SOGGA11 gives ZrSiC₂ in P3m1 (pressure: 7.5 GPa) an atomic volume of 12.7 Å³ per atom.
r2SCAN gives ScZr4Ga in Cmmm an atomic volume of 21.7 Å³ per atom.
PET-MAD-S 1.6 (machine-learned potential) gives Cs₂TiBr₅I in I4mm an atomic volume of 36.4 Å³ per atom.
r2SCAN gives Sc₂MnFeAu₈ in I4/mmm an atomic volume of 17.4 Å³ per atom.
r²SCAN-L predicts that Ti₂WAl in Fm3̄m has an atomic volume of 15.9 Å³ per atom.
HSE06 gives MoPt₅ in Cmmm an atomic volume of 15.1 Å³ per atom.
rVV10 predicts that HgI₂Cl in P1 has an atomic volume of 36.2 Å³ per atom.
SCAN+rVV10 gives Ca₂Pd₃Si in R3̄m an atomic volume of 17.8 Å³ per atom.
MS-PBEl gives beta-Nb2N in P-31m an atomic volume of 13.4 Å³ per atom.
r2SCAN predicts that Mg₂Zn₄SeS₄Te in P3 has an atomic volume of 22.5 Å³ per atom.
PET-OMat-S (machine-learned potential) predicts that Ag₂ZnGeTe₄ in I4̄ has an atomic volume of 31.5 Å³ per atom.
Experimentally, Ba2SnO4 (I4/mmm) has a volume of 16.17 Å³/atom (diffraction). MACE-MPA-0 (machine-learned potential) gives Ruddlesden-Popper barium orthostannate an atomic volume of 17.0 Å³ per atom.
PET-OMAD-S (machine-learned potential) gives IrCuAl₂ in Cmme an atomic volume of 13.2 Å³ per atom.
rVV10 predicts that Ti2SiPTe2 in P-4m2 has an atomic volume of 20.9 Å³ per atom.
Experiment gives Rb3AuO (Pm-3m) a volume of 33.29 Å³/atom (diffraction). LDA gives antiperovskite rubidium auride oxide an atomic volume of 30.4 Å³ per atom.
HSE06+D3(BJ) gives InSbSeTe₂ in C2/m an atomic volume of 28.3 Å³ per atom.
PBEsol predicts that ordered Mg₀.₂₅Hg₀.₇₅O in I4/mmm has an atomic volume of 13.4 Å³ per atom.
PET-OMAD-S (machine-learned potential) gives Hf₂WAl₃ in R3̄m (+3% axial strain in the [0001] direction) an atomic volume of 17.4 Å³ per atom.
HISS predicts that ZrTiGe in I4/mmm has an atomic volume of 17.9 Å³ per atom.
Experiment gives CuInSe2 (I-42d) a volume of 24.26 Å³/atom (diffraction). HSE06 gives chalcopyrite CuInSe2 in I-42d an atomic volume of 24.9 Å³ per atom.
mBEEF predicts that pentacopper silicide in R32 has an atomic volume of 11.3 Å³ per atom.
r2SCAN predicts that Ni₄AgSb in C2/m has an atomic volume of 13.0 Å³ per atom.
WC gives Sr₂CAs₂ClBr in Cm (-1.5% axial strain in the [010] direction) an atomic volume of 28.4 Å³ per atom.
PBEsol predicts that Zr₂Ni₄ZnAl in P3̄m1 has an atomic volume of 14.1 Å³ per atom.